Computed values

Task: estimate the r2SCAN+D4 result for IrTeCl (space group P3m1).
Answer: net magnetic moment μ 0.00 μB per atom

Task: estimate the r2SCAN+D4 result for (C4H8S2)(C2I2) (space group C2/m, monoclinic).
Answer: net magnetic moment μ 0.00 μB per atom

Task: estimate the r2SCAN result for Li2RhGa (space group F-43m).
Answer: net magnetic moment μ 0.00 μB per atom

Q: What does r2SCAN+rVV10 give for Zn4Te3S (space group Pmn21, orthorhombic)?
A: The net magnetic moment μ is 0.00 μB per atom.

Q: What does r2SCAN give for FeNiAs (space group P4/nmm, tetragonal)?
A: The net magnetic moment μ is 0.89 μB per atom.

Task: estimate the r2SCAN result for Sc2BeSi3 (space group P6/mmm, hexagonal).
Answer: net magnetic moment μ 0.00 μB per atom

Q: What does r2SCAN+rVV10 give for UAsS (space group I4/mmm) (remark: the magnetic order is undecided)?
A: The net magnetic moment μ is 0.86 μB per atom.
In experiments on UAsS (P4/nmm), the saturation moment per atom is 0.39 μB (4.2 K, spontaneous moment from easy-axis magnetisation).

Q: What does HSEsol give for Li5CuTe3 (space group P3m1, trigonal)?
A: The net magnetic moment μ is 0.00 μB per atom.